monoclinic Cs4As2O5 (Cm, monoclinic)
functional: r2SCAN+rVV10 shifted to the HSE06 gap
n(0): 1.79
optical permittivity ε_opt: 3.21
refractive index n (λ = 589 nm): 1.83
long-wavelength refractive-index anisotropy: 0.067
double refraction for 589 nm light: 0.085
constringence: 25

orthorhombic K2SrF4 (Pbam, orthorhombic)
functional: r2SCAN shifted to the HSE06 gap
n(0): 1.40
optical permittivity ε_opt: 1.96
refractive index n (λ = 589 nm): 1.41
long-wavelength refractive-index anisotropy: 0.007
double refraction for 589 nm light: 0.007
constringence: 100

trigonal TlPu2I6 (P-31m, trigonal)
functional: r2SCAN+rVV10 shifted to the HSE06 gap
n(0): 2.67
optical permittivity ε_opt: 7.11
refractive index n (λ = 589 nm): 2.29
long-wavelength refractive-index anisotropy: 1.261
double refraction for 589 nm light: 0.268
threshold energy for direct absorption of 1 per micrometer: 0.53 eV

monoclinic FrK5F6 (C2/m, monoclinic)
functional: r2SCAN shifted to the HSE06 gap
n(0): 1.44
optical permittivity ε_opt: 2.08
refractive index n (λ = 589 nm): 1.45
long-wavelength refractive-index anisotropy: 0.001
double refraction for 589 nm light: 0.001
constringence: 86

monoclinic K3UCl7 (Cm, monoclinic)
functional: r2SCAN+U shifted to the HSE06 gap
n(0): 1.64
optical permittivity ε_opt: 2.69
refractive index n (λ = 589 nm): 1.67
long-wavelength refractive-index anisotropy: 0.026
double refraction for 589 nm light: 0.032
constringence: 32

epidote (Ca2FeAl2Si3O12(OH))
functional: r2SCAN+U shifted to the HSE06 gap
n(0): 1.73
optical permittivity ε_opt: 2.98
refractive index n (λ = 589 nm): 1.75
long-wavelength refractive-index anisotropy: 0.029
double refraction for 589 nm light: 0.035
constringence: 42
experiment: refractive index = 1.733 (epidote, at 589 nm, least principal value), size of the birefringence = 0.045 (epidote)

tetragonal Tl4PbSe3 (P4/ncc, tetragonal)
functional: r2SCAN+rVV10 shifted to the HSE06 gap
n(0): 3.89
optical permittivity ε_opt: 15.1
refractive index n (λ = 589 nm): 4.82
long-wavelength refractive-index anisotropy: 0.026
double refraction for 589 nm light: 0.171
threshold energy for direct absorption of 1 per micrometer: 1.22 eV

Ni2In-type strontium difluoride (P63/mmc, hexagonal)
functional: r2SCAN shifted to the HSE06 gap
n(0): 1.53
optical permittivity ε_opt: 2.35
refractive index n (λ = 589 nm): 1.54
long-wavelength refractive-index anisotropy: 0.031
double refraction for 589 nm light: 0.032
constringence: 100
experiment: SrF2 (Fm-3m): refractive index = 1.44 (nominal over transparency range), electronic permittivity = 2.07 (on a single crystal)

rhombohedral KNiAsO4 (R-3, rhombohedral)
functional: r2SCAN+U shifted to the HSE06 gap
n(0): 1.70
optical permittivity ε_opt: 2.89
refractive index n (λ = 589 nm): 1.73
long-wavelength refractive-index anisotropy: 0.014
double refraction for 589 nm light: 0.016
constringence: 42

triclinic C2H8N4O6Zn (P-1, triclinic)
functional: r2SCAN+rVV10 shifted to the HSE06 gap
n(0): 1.60
optical permittivity ε_opt: 2.57
refractive index n (λ = 589 nm): 1.62
long-wavelength refractive-index anisotropy: 0.224
double refraction for 589 nm light: 0.236
constringence: 50

tetragonal Sr3SnBr4F4 (P4mm, tetragonal)
functional: r2SCAN shifted to the HSE06 gap
n(0): 1.91
optical permittivity ε_opt: 3.64
refractive index n (λ = 589 nm): 1.96
long-wavelength refractive-index anisotropy: 0.082
double refraction for 589 nm light: 0.096
constringence: 23

NaNpTe2O8 (P-1)
functional: r2SCAN shifted to the HSE06 gap
n(0): 2.12
optical permittivity ε_opt: 4.50
refractive index n (λ = 589 nm): 2.27
long-wavelength refractive-index anisotropy: 0.396
double refraction for 589 nm light: 0.534
threshold energy for direct absorption of 1 per micrometer: 2.44 eV

triclinic V2OF5 (P1, triclinic)
functional: r2SCAN+U shifted to the HSE06 gap
n(0): 1.83
optical permittivity ε_opt: 3.35
refractive index n (λ = 589 nm): 1.95
long-wavelength refractive-index anisotropy: 0.324
double refraction for 589 nm light: 0.423
threshold energy for direct absorption of 1 per micrometer: 2.70 eV

tetragonal Ca2TeSe (P4/mmm, tetragonal)
functional: r2SCAN+rVV10 shifted to the HSE06 gap
n(0): 2.35
optical permittivity ε_opt: 5.51
refractive index n (λ = 589 nm): 2.49
long-wavelength refractive-index anisotropy: 0.008
double refraction for 589 nm light: 0.016
threshold energy for direct absorption of 1 per micrometer: 3.33 eV

rhombohedral Na2SrCaCl6 (R3, rhombohedral)
functional: r2SCAN+rVV10 shifted to the HSE06 gap
n(0): 1.62
optical permittivity ε_opt: 2.63
refractive index n (λ = 589 nm): 1.64
long-wavelength refractive-index anisotropy: 0.006
double refraction for 589 nm light: 0.007
constringence: 47

trigonal sodium hexachlororhodate (Na3RhCl6) (P-31c, trigonal)
functional: r2SCAN shifted to the HSE06 gap
n(0): 1.77
optical permittivity ε_opt: 3.13
refractive index n (λ = 589 nm): 1.82
long-wavelength refractive-index anisotropy: 0.018
double refraction for 589 nm light: 0.022
constringence: 22

orthorhombic Pr4O4S3 (Amm2, orthorhombic)
functional: r2SCAN shifted to the HSE06 gap
n(0): 2.28
optical permittivity ε_opt: 5.19
refractive index n (λ = 589 nm): 2.38
long-wavelength refractive-index anisotropy: 0.368
double refraction for 589 nm light: 0.478
constringence: 16

monoclinic Lu2O3 (C2/m)
functional: r2SCAN shifted to the HSE06 gap
n(0): 2.00
optical permittivity ε_opt: 3.98
refractive index n (λ = 589 nm): 2.02
long-wavelength refractive-index anisotropy: 0.041
double refraction for 589 nm light: 0.043
constringence: 49
experiment: refractive index = 1.99 (B, at 589 nm); Lu2O3 (Ia-3): electronic permittivity = 4

trigonal La3Ga5HfO14 (P321, trigonal)
functional: r2SCAN shifted to the HSE06 gap
n(0): 1.90
optical permittivity ε_opt: 3.60
refractive index n (λ = 589 nm): 1.93
long-wavelength refractive-index anisotropy: 0.023
double refraction for 589 nm light: 0.024
constringence: 45

Cs3Mg2PuCl9 (P-3m1)
functional: r2SCAN+rVV10 shifted to the HSE06 gap
n(0): 1.79
optical permittivity ε_opt: 3.19
refractive index n (λ = 589 nm): 1.98
long-wavelength refractive-index anisotropy: 0.013
double refraction for 589 nm light: 0.139
threshold energy for direct absorption of 1 per micrometer: 1.72 eV

CsAgTeF6 (P1)
functional: r2SCAN shifted to the HSE06 gap
n(0): 1.57
optical permittivity ε_opt: 2.46
refractive index n (λ = 589 nm): 1.59
long-wavelength refractive-index anisotropy: 0.068
double refraction for 589 nm light: 0.074
constringence: 46

monoclinic K2ZrBr4Cl2 (C2/m, monoclinic)
functional: r2SCAN+rVV10 shifted to the HSE06 gap
n(0): 1.87
optical permittivity ε_opt: 3.50
refractive index n (λ = 589 nm): 1.93
long-wavelength refractive-index anisotropy: 0.053
double refraction for 589 nm light: 0.068
constringence: 19

alpha-lithium nitridovanadate
functional: r2SCAN shifted to the HSE06 gap
n(0): 2.19
optical permittivity ε_opt: 4.82
refractive index n (λ = 589 nm): 2.29
long-wavelength refractive-index anisotropy: 0.043
double refraction for 589 nm light: 0.051
constringence: 18

tetragonal RbAtF (I4/mmm, tetragonal)
functional: r2SCAN shifted to the HSE06 gap+SOC
n(0): 1.98
optical permittivity ε_opt: 3.92
refractive index n (λ = 589 nm): 2.18
long-wavelength refractive-index anisotropy: 0.602
double refraction for 589 nm light: 1.023
threshold energy for direct absorption of 1 per micrometer: 1.80 eV